| formula | space group | system | experimental value | theory | remark | result |
|---|---|---|---|---|---|---|
| tetragonal spinel manganese(II,III) oxide | - | - | - | PBEsol+U | not the ground state | computed largest spacing between adjacent energy levels near the Fermi level 0.811 eV; computed energy separation between the highest filled and lowest empty states 0.811 eV |
| InAlPAs | R3m | neutral indium on the phosphorus site, 28-atom host supercell | - | rSCAN | - | computed largest spacing between adjacent energy levels near the Fermi level 0.613 eV; computed energy separation between the highest filled and lowest empty states 0.000 eV |
| ZrSnS4 | P2/m | substitutional selenium impurity at the sulfur site (next to 2 Sn and 1 Zr), 1 in every 16 substituted | - | mBJ | - | computed largest spacing between adjacent energy levels near the Fermi level 0.496 eV; computed energy separation between the highest filled and lowest empty states 0.496 eV |
| zinc aluminate | I41/amd | substitutional indium impurity at the zinc site, 1 in every 4 substituted | - | HSE06 | - | computed largest spacing between adjacent energy levels near the Fermi level 4.407 eV; computed energy separation between the highest filled and lowest empty states 0.000 eV |
| GaAlO3 | R3c | In substituting for Ga, 1 in 8 | GaAlO3 (alloy, R-3c): band gap 6.45 eV (film, XPS energy-loss onset) | PBEsol | - | computed largest spacing between adjacent energy levels near the Fermi level 3.610 eV; computed energy separation between the highest filled and lowest empty states 3.610 eV |
| Ag3AsSe4 | I-42m | substitutional mercury impurity at the silver site (site 1 of 2), 1 in every 12 substituted | - | PBE | - | computed largest spacing between adjacent energy levels near the Fermi level 0.505 eV; computed energy separation between the highest filled and lowest empty states 0.000 eV |
| W3MoS8 | Pmm2 | neutral lithium in an interstitial position, 24-atom host supercell | Mo0.25W0.75S2 (alloy, P63/mmc): optical gap 1.9 eV (1 layer, reflectance contrast at room temperature) | GFN1-xTB (tight binding) | - | computed largest spacing between adjacent energy levels near the Fermi level 0.825 eV; computed energy separation between the highest filled and lowest empty states 0.000 eV |
| Al7GaP4As4 | Pmm2 | substitutional germanium impurity at the arsenic site (next to 4 Al), dopant: Ge, 25% | - | PBE | - | computed largest spacing between adjacent energy levels near the Fermi level 0.641 eV; computed energy separation between the highest filled and lowest empty states 0.000 eV |
| Cd6SSe5 | P3m1 | neutral cadmium vacancy (site 6 of 6), 36-atom host supercell | - | PBE+D3 | - | computed largest spacing between adjacent energy levels near the Fermi level 0.743 eV; computed energy separation between the highest filled and lowest empty states 0.000 eV |
| β-Si3N4 | P63/m | neutral N vacancy (site 1 of 2), 42-atom cell | undoped Si3N4 (amorphous): band gap 5.0 eV (298 K) | LDA | - | computed largest spacing between adjacent energy levels near the Fermi level 2.373 eV; computed energy separation between the highest filled and lowest empty states 0.000 eV |
| FePI | Pmn21 | Sb substituting for P, 1 in 8 | - | HSEsol | - | computed largest spacing between adjacent energy levels near the Fermi level 1.273 eV; computed energy separation between the highest filled and lowest empty states 1.273 eV |
| Mg4GeSiO8 | P3m1 | - | - | PBE0@PBE | - | computed largest spacing between adjacent energy levels near the Fermi level 6.586 eV; computed energy separation between the highest filled and lowest empty states 6.586 eV |
| calcium oxide | I4/mmm | neutral hydrogen in an interstitial position, (001)-oriented, in-plane biaxial strain of +3%, supercell size 32 atoms | undoped CaO (rocksalt, Fm-3m): band gap 6.9 eV | vdW-DF-C09 | - | computed largest spacing between adjacent energy levels near the Fermi level 3.191 eV; computed energy separation between the highest filled and lowest empty states 0.000 eV |
| BGSe | Pc | neutral gallium vacancy (site 1 of 4), 24-atom host supercell | undoped BaGa4Se7 (Pc): band gap 2.64 eV | PBEsol+D3 | - | computed largest spacing between adjacent energy levels near the Fermi level 1.319 eV; computed energy separation between the highest filled and lowest empty states 0.000 eV |
| MgZn3O4 | Pm | substitutional nitrogen impurity at the oxygen site (site 4 of 4), dopant: N, 25% | MgZn3O4 (alloy, P63mc): band gap 3.83 eV (film, optical absorption) | PBE | doubtful | computed largest spacing between adjacent energy levels near the Fermi level 0.799 eV |
| Sn2GeSi | P-4m2 | +0.5% biaxial strain in the (001) plane | - | HSE06 | - | computed largest spacing between adjacent energy levels near the Fermi level 0.544 eV; computed energy separation between the highest filled and lowest empty states 0.544 eV |
| YSc4N5 | Immm | substitutional lead impurity at the scandium site (site 2 of 2), 1 in every 12 substituted | - | PBE | - | computed largest spacing between adjacent energy levels near the Fermi level 0.229 eV; computed energy separation between the highest filled and lowest empty states 0.000 eV |
| tungsten trioxide | P4/nmm | substitutional niobium impurity at the tungsten site, dopant: Nb, 12.5% | undoped WO3 (phase not stated): band gap 2.8 eV (orthorhombic) | PBEsol | - | computed largest spacing between adjacent energy levels near the Fermi level 0.831 eV; computed energy separation between the highest filled and lowest empty states 0.000 eV |
| monoclinic hafnium oxide | - | neutral oxygen vacancy (4-fold site), 24-atom host supercell | undoped HfO2 (monoclinic, P21/c): band gap 5.8 eV | PBEsol | - | computed largest spacing between adjacent energy levels near the Fermi level 2.182 eV; computed energy separation between the highest filled and lowest empty states 1.302 eV |
| spinel CdCr2Se4 | Fd-3m | neutral Se interstitial, 28-atom cell | undoped CdCr2Se4 (spinel, Fd-3m): optical gap 1.35 eV (190 K, optical absorption edge) | PBE0 | doubtful: the moment doesn't fit the electron count, so bands are partly filled on this k-mesh | computed largest spacing between adjacent energy levels near the Fermi level 0.228 eV; computed energy separation between the highest filled and lowest empty states 0.000 eV; net magnetic moment of the simulation cell (spin only) 23.5 Bohr magnetons; maximum spin magnetic moment on a single atom 3.200 Bohr magnetons |
| MoSSe | P-6m2 | substitutional antimony impurity at the selenium site, 1 in every 8 substituted | MoSSe (Janus 1H monolayer, P3m1): optical gap 1.75 eV (monolayer, 77 K, photoluminescence) | LDA | - | computed largest spacing between adjacent energy levels near the Fermi level 0.425 eV; computed energy separation between the highest filled and lowest empty states 0.000 eV |
| calcium selenate | P6222 | - | - | HSE06@PBE | - | computed largest spacing between adjacent energy levels near the Fermi level 5.725 eV; computed energy separation between the highest filled and lowest empty states 5.725 eV |
| barium disulfide | C2/c | - | BaS2 (C2/c): band gap 2.72 eV (nanostructure, diffuse reflectance) | PBE | - | computed largest spacing between adjacent energy levels near the Fermi level 1.550 eV; computed energy separation between the highest filled and lowest empty states 1.550 eV |
| Zn2PBr | R3m | neutral phosphorus on the bromine site, 28-atom host supercell | - | PBEsol+D3(BJ) | - | computed largest spacing between adjacent energy levels near the Fermi level 0.636 eV; computed energy separation between the highest filled and lowest empty states 0.000 eV |